Simulation summary

crystal	symmetry	system	lab value	method	remark	result
CuDyGe	P63mc	-	-	r²SCAN	4f moments left out	magnetic moment per atom 0.00 Bohr magnetons per atom
AgHoTe2	P-421m	-	-	HSEsol	without LO-TO splitting	highest phonon wavenumber at q = 0 (without LO–TO splitting) 155 1/cm
Zn3K2SiAs4	Ibam	-	-	HSE	-	theoretical band-gap energy 1.14 eV
Nb2MnBa3O9	P-3m1	-	-	HSE	-	theoretical band-gap energy 2.87 eV
LiLuTeS	R3m	-	-	r²SCAN	-	B_0 43 GPa
GaSrGe	P63/mmc	-	GaSrGe (alloy, P6/mmm): electron–phonon coupling constant 0.53 (by McMillan's formula, McMillan formula from Tc and Debye temperature)	linear response in r²SCAN	-	λ_ep 0.74
AlY5S4	I4/m	-	-	r²SCAN	-	r2SCAN resistivity of a square wire of width 8 nm at room temperature, including any spin-orbit correction 38.8 μΩ cm; τ_Drude (300 K, r2SCAN, SOC-corrected where applicable) 12.8 fs; Ziman resistivity ρ_e-ph at T = 77 K (r²SCAN plus SOC correction, if any) 3.77 μΩ cm; plasma frequency (r2SCAN, with any SOC correction) 3.72 eV; (1/ρ)(dρ/dT) of the phonon-limited resistivity at room temperature in r2SCAN with any SOC correction 0.374 % per K; resistivity anisotropy ρ_max/ρ_min 1.38
GaMg3Sr	P21/m	-	-	isotropic Eliashberg theory in r²SCAN	-	superconducting transition temperature from isotropic Eliashberg theory 0.0 K
baddeleyite-type ScOF	-	-	-	Boltzmann equation in r²SCAN	-	Wigner coherence term as a fraction of the total lattice thermal conductivity at room temperature (r2SCAN, Boltzmann transport) 6.96 %; max-to-min anisotropy ratio of the phonon thermal conductivity at room temperature from r²SCAN BTE calculations 1.45; smallest principal value of the lattice thermal conductivity tensor at room temperature from the Boltzmann transport equation with r²SCAN 6.48 W/m-K; mean relative phonon linewidth at room temperature (r2SCAN) 1.9 %; average lattice thermal conductivity at room temperature (r2SCAN) 8.02 W/m-K
MnNb2B2	P4/mbm	-	-	r²SCAN	-	mean atomic volume 11.5 Å3/atom
Ag3ZnIn	P-1	-	-	r²SCAN	-	energy width of the hyperbolic regime 0.00 eV; metric chroma (C*) 1; lightness L* 88; a* (+ red, − green) 1; CIE b* 0.0; minimum plasma energy over polarizations 5.75 eV
Sc2CO	R-3m	-	-	r²SCAN	-	mass density 4.09 g/cc; energy relative to the most stable decomposition products 20 meV/atom; crystal binding energy relative to isolated atoms 6.75 eV per atom; DOS at E_F 0.02 per eV per atom
forsterite (Mg2SiO4)	-	-	highest zone-centre phonon 987 cm⁻¹ (single crystal, infrared reflectivity)	HSE	without LO-TO splitting	highest phonon wavenumber at q = 0 (without LO–TO splitting) 990 1/cm
In5As3S3	Pmm2	-	-	r²SCAN+rVV10	-	lowest phonon frequency ω_min across Γ (acoustic modes excluded) and the cell-doubling q-points in vdW-inclusive r2SCAN 9 1/cm
NiSi2	Fm-3m	(331) face, no spin	-	GGA-PBEsol	-	surface energy σ 1.35 J/m2
CuSc2Si2	C2/m	-	-	r²SCAN, with independent particles	-	Im(ñ) of the film at 193 nm 2.33; 193 nm refractive index (RI) of the film 1.69